Computed values

Compound  Symmetry  System  experiment  Theory  Remark  Result
WBa2O3F4  Cc  Cl on the F site (site 3 of 4), substitution level 1/16  -  r2SCAN  doubtful: the cell isn't fully relaxed  calculated width of the largest electronic gap close to EF 3.576 eV; calculated energy separation between the highest filled and lowest empty states 3.576 eV
CdTlSbBr6  P312  (11-20)-oriented surface, 10.7 Å thick film  -  HLE16  -  calculated smallest direct gap 3.288 eV
Y5Rh2Au  Fmmm  neutral Au-on-Y antisite (4-fold site), 32-atom cell  -  r2SCAN+SOC  -  density of states within about 0.4 eV of the Fermi energy 0.771 states/eV per atom
CuIrBa2S6  I4/m  -  -  N12  doubtful: it includes the strain energy of another functional's geometry  formation enthalpy -0.8 eV atom⁻¹
ZnCu2Sr2O2Se2  I4/mmm  (100)-oriented surface, 6.0 Å thick film  bulk ZnCu2Sr2O2Se2 (I4/mmm): band gap = 2.16 eV (powder, diffuse reflectance)  PBEsol  -  calculated smallest direct gap 0.210 eV
GaPd2Ca2  C2/c  (100)-oriented surface, 19.1 Å thick film  -  HSE06  doubtful: it includes the strain energy of another functional's geometry  surface energy γ 0.9 J/m^2
orthorhombic Cu2BaSe2  -  (010)-oriented surface, 8.3 Å thick film  -  PBEsol  -  CBM depth below vacuum 2.9 eV
InCdSbTe  R3m  Bi on the Sb site, substitution level 1/7  -  r2SCAN  -  a 4.640 angstrom; unit-cell edge length c 22.84 angstrom; avg. dopant–NN distance (4 neighbors) 2.883 angstrom; lattice volume change on a per-atom basis 0.668 %
In3ScS6  P21/m  -  -  r2SCAN+D3(BJ)-ATM  -  effective mass of electrons 1.19 m_e
RuSb  Pnma  (010)-oriented surface, 9.5 Å thick film  -  rev-vdW-DF2  -  vacuum work function 4.7 eV
Sr5PbTe6  P-31m  -  -  PBEsol  -  B0 36 GPa
Pt3Ta5  Cmmm  -  -  rVV10  doubtful: it includes the strain energy of another functional's geometry  formation enthalpy -0.4 eV atom⁻¹
IrMn2Hf3  P4/mmm  -  -  r2SCAN  -  a 3.182 angstrom; unit-cell edge length c 9.579 angstrom
Cd2OS  Cmc21  neutral Cd vacancy (4-fold site), 32-atom cell, from the pure elements  -  revTPSS  doubtful: it includes the strain energy of another functional's geometry  formation enthalpy 3.7 eV
LaRh2  P63/mmc  -  LaRh2 (Fd-3m): volume = 18.49 Å³/atom (diffraction)  PBEsol  -  mean atomic volume 18 Å³/atom
Sc2GeBr2  C2/m  -  -  r2SCAN+D3(BJ)  -  a 6.673 angstrom; unit cell dimension b 3.853 angstrom; unit-cell edge length c 9.801 angstrom; density 4.363 g/cc; mean NN distance 2.729 angstrom; avg. distance from Ge to its 6 NNs 2.690 angstrom